WC predicts that GeSiO4 (Pmn21) has a calculated Eg (direct) of 2.491 eV.
PET-OMat-S (machine-learned potential) predicts that monoclinic Co₂Ni₂GeSi₃ (Pm, No. 6) ((001) biaxial strain, ε = +1.6%) has a volume per atom of 12.5 A^3/atom.
Measurements on MnTe (P63/mmc) find an ordered moment of 4.62 μB (for Mn, at 2 K, by neutron diffraction, on a single crystal). DFT-PBE predicts that MnTe (P63/mmc) has a ⟨vF⟩ of 3.301 10⁵ m/s and a maximum site-projected spin moment of 3.775 Bohr magnetons.
RPBE gives monoclinic Mg₂GeSiO₆ (Cc, No. 9) (remark: doubtful: it includes the strain energy of another functional's geometry) a formation energy per atom of -2.28 eV/atom.
PBE+D3(BJ) gives triclinic CrBr₂ (P-1, No. 2) ((001) biaxial strain, ε = -0.5%) (remark: doubtful) a harmonic mean of the directional hole effective masses of 2.234 m_0.
DFT (LDA) gives Zn5S3Te2 (I4/mmm) (on the lattice of Sn5S3Te2) (remark: doubtful: a control may not isolate what it is meant to, or may not be quite as described) a mean NN distance of 2.310 Å and a mean distance between the zinc site and the 6 closest atoms of 2.859 Å.
SevenNet-l3i5 (machine-learned potential) predicts that HfRu2IrO8 (P2/m) has a volume per atom of 11.3 A^3/atom.
DFT (LDA) gives monoclinic TaNb₅N₆ (Cm, No. 8) a volume per atom of 10.5 A^3/atom.
TPSS gives tetragonal ZrWO₅ (I4mm, No. 107) (remark: doubtful: it includes the strain energy of another functional's geometry) a formation energy per atom of -2.52 eV/atom.
DFT (r2SCAN) predicts that body-centered cubic Rb has a DOS within ~0.2 eV of EF of 0.826 states/eV per atom and a ⟨vF⟩ of 8.177 10⁵ m/s.
DFT (LDA) gives rhombohedral TiSi₃O₈ (R3m, No. 160) (+3.38% [0001]/[1-100] shear strain) an E_strained − E_unstrained of 1.866 meV/atom and a shear component of the stress tensor of 0.953 GPa.
DFT-PBEsol gives tetragonal ZrNbCN (P4/mmm, No. 123) ((001) biaxial strain, ε = -0.5%) a calculated VBM–CBM gap of 0.00 eV.
DFT (r2SCAN) predicts that perovskite KNiF₃ ((001) biaxial strain, ε = +1.5%) has a magnetic moment per atom of 0.00 μB per atom.
As measured, AlN (F-43m) has a static permittivity of 8.07 (film, from the ellipsometric dielectric function). PW91 predicts that cubic AlN (F-43m, No. 216) ((111) biaxial strain, ε = +2%) has a static εr of 8.9.
PET-OMat-S (machine-learned potential) predicts that rhombohedral W₃Fe (R-3m, No. 166) (remark: without LO-TO splitting) has a highest optical phonon frequency at Γ of 229 1/cm.
In the lab, unstrained CaZrO3 (Pm-3m) shows a volume of 12.99 Å³/atom (diffraction). rigid-ion Morse (force field) gives trigonal CaZrO₃ (P3m1, No. 156) ((0001) biaxial strain, ε = +2%) a volume per atom of 13.0 A^3/atom.
hybrid DFT (HSE06) gives a sheet of GeSb₂Te₄ (isotropic in-plane strain of +1%) a calculated Eg (direct) of 0.675 eV.
DFT-PBEsol gives cubic BaFeO₃ (Pm-3m, No. 221) (+1% (001) biaxial strain, out-of-plane dimension fixed) a DOS within ~0.2 eV of EF of 0.217 states/eV per atom, a spin polarization P close to the Fermi level of -12.20 %, a maximum site-projected spin moment of 2.768 Bohr magnetons, an E_strained − E_unstrained of 2.727 meV/atom and an average in-plane normal stress (+ tensile, − compressive) of 3.446 GPa.
PBE+D3(BJ) predicts that hexagonal ScNbSe₄ (P-6m2, No. 187) has a formation energy per atom of -0.92 eV/atom.
PET-MAD-S 1.6 (machine-learned potential) gives CdSiAs2 (P3m1) a volume per atom of 24.9 A^3/atom.
RPBE gives tetragonal ordered Mg₀.₅Hg₀.₅S (P-4m2, No. 115) (cell parameters taken from CdHgS₂) a calculated VBM–CBM gap of 1.03 eV.
AM05 predicts that orthorhombic RuB₂ (Pmmn, No. 59) (uniaxial strain ∥ [001]: +2%, transverse dimensions constant) has a DOS within ~0.2 eV of EF of 0.218 states/eV per atom.
GFN1-xTB (tight binding) predicts that Si2GeSn (Pmm2) (+4.5% shear strain between [100] and [001]) has an E_strained − E_unstrained of 4.946 meV/atom and a shear component of the stress tensor of 1.443 GPa.
DFT-PBE predicts that hexagonal SmMn₆Si₆ (P6/mmm, No. 191) has a formation energy per atom of -0.42 eV/atom.
WC gives monoclinic Ge₆SeTe₅ (Cm, No. 8) a harmonic mean of the directional hole effective masses of 0.255 m_0.
r²SCAN+D3(BJ) predicts that orthorhombic KScHf₂O₆ (Amm2, No. 38) (remark: doubtful) has an electron band mass of 2.24 m_0.
MACE-MPA-0+D3(BJ) (machine-learned potential) predicts that tetragonal CuAlCl₄ (P-42c, No. 112) (uniaxial strain ∥ [001]: +1%) has an E_strained − E_unstrained of 0.097 meV/atom and a uniaxial stress σ (positive in tension) of 0.130 GPa.
Experimentally, TiSi (Pnma) has a = 6.55, b = 3.64, c = 4.99 Å (published cell of synthetic TiSi, on the paper's own axes). Experimentally, unstrained TiSi (orthorhombic, Pnma) has a density of 4.32 g/cm³ (theoretical density). DFT (r2SCAN) gives FeB-type TiSi (uniaxial strain ∥ [010]: +0.8%) a length of lattice vector a of 6.488 Å, a lattice parameter b of 3.663 Å, a c of 4.986 Å, a density of 4.258 g/cc, a mean NN distance of 2.481 Å and a minimum distance from Si to its nearest neighbors of 2.398 Å.
DFT-PBEsol predicts that Sr2SnTiO6 (Pmm2) (remark: doubtful: it includes the strain energy of another functional's geometry) has a formation energy per atom of -2.85 eV/atom.
rigid-ion Morse (force field) predicts that rhombohedral MgZn₅O₆ (R3, No. 146) (at p = 6 GPa) has a volume per atom of 11.3 A^3/atom.
r²SCAN+rVV10 gives a sheet of TaWS₃Se (uniaxial strain εyy = +1%, y in-plane and ⊥ shortest lattice vector) (remark: doubtful) an E_vac − EF of 5.79 eV.
vdW-DF gives Mo3ReS8 (P-6m2) (at 6 GPa) a DOS within ~0.4 eV of EF of 0.241 states/eV per atom.